formula; space group; experimental value; functional; remark; computed band gap [eV]
Ca1 Cu1 F6 Na1; P-31c; -; HSE06; -; 4.18
AuSb₂ (gold diantimonide); P-3m1; AuSb2 (Pa-3): band gap 0 eV (a metal, no gap); r²SCAN+rVV10; -; 0.00
La1 O6 Sb1 Ti1; P312; -; HSE06; -; 4.69
Au2 Sn1 Tm2; P4₂/mnm; -; HSE06; 4f levels left out; 0.00